Calculated properties

Task: estimate the MS-PBEl result for the (010) surface plane of Al3 Nb1 Ti2 (#65) (11.9 Å film).
Answer: work function 3.9 eV

Task: estimate the DFT (r2SCAN) result for a platinum dopant on an iridium site (PtIr) (next to 3 Co and 9 Ir) in Co1 Ir3 (#12) (1 in 27).
Answer: density of states within about 0.4 eV of the Fermi level 0.956 states/eV per atom, spin polarisation near the Fermi level -17.33 %, net spin moment of the cell 16.82 μB and largest spin moment on one atom 1.911 μB

Q: What does PET-OMat-S (machine-learned potential) give for Al4 Cu1 Ni1 Pt4 Ru6 (#139)?
A: The transverse speed of sound in a polycrystal is 2.958 km/s and the elastic Debye temperature is 408.1 K.

Task: estimate the revTPSS result for Bi1 Cd1 O3 (#146) (remark: doubtful: it includes the strain energy of another functional's geometry).
Answer: formation energy -1.0 eV/atom

Task: estimate the PBEsol+DMFT result for Hf1 Ir2 Mn1 (#225).
Answer: largest lasting moment of a d shell in the paramagnet 4.017 μB and largest instantaneous moment of a d shell 4.109 μB

Q: What does DFT (PBEsol) give for a neutral vacancy on the aluminum sublattice (VAl) (next to 9 Al and 3 Ti) in TiAl3 (titanium trialuminide) (#166) (36-atom cell)?
A: The density of states within about 0.4 eV of the Fermi level is 0.623 states/eV per atom.

Task: estimate the DFT (PBEsol) result for a sheet of RuI3 (remark: doubtful: the moment doesn't fit the electron count, so bands are partly filled on this k-mesh).
Answer: computed widest gap near the Fermi level 1.274 eV and computed gap between filled and empty levels 0.000 eV

Q: What does hybrid DFT (HSE06) give for an arsenic dopant on a magnesium site (AsMg) in orthorhombic magnesium germanium nitride (#33) (12.5% As)?
A: The computed widest gap near the Fermi level is 1.497 eV, the computed gap between filled and empty levels is 1.497 eV, the net spin moment of the cell is 1 μB and the largest spin moment on one atom is 0.235 μB.
Measurements on MgGeN2 (Pna21) find a band gap of 4.28 eV (film, optical transmittance).

Task: estimate the DFT (PBEsol) result for Co1 Fe3 Ni2 Ru1 (#38) (remark: doubtful: the cell and its end members may not have kept one structure).
Answer: energy of mixing from Fe4CoNi2 and Ru4CoNi2 in the Fmm2 structure 63.11 meV/atom

Task: estimate the DFT (r2SCAN) result for a bromine dopant on a selenium site (BrSe) in Ge4 Se1 Te3 (#6) (1 in 4).
Answer: substitution energy 0.7 eV

Q: What does DFT (r2SCAN) give for the (100) surface plane of Mg1 Ni5 (#65) (10.7 Å film)?
A: The mean distance to the nearest neighbour is 2.422 Å, the distance between the film's outermost nuclei is 9.525 Å and the shortest distance between two atoms is 2.334 Å.

Task: estimate the r2SCAN+rVV10 result for Co1 Ga7 N8 (#69) (close pair).
Answer: interaction energy of the pair (negative for attraction) -0.027 eV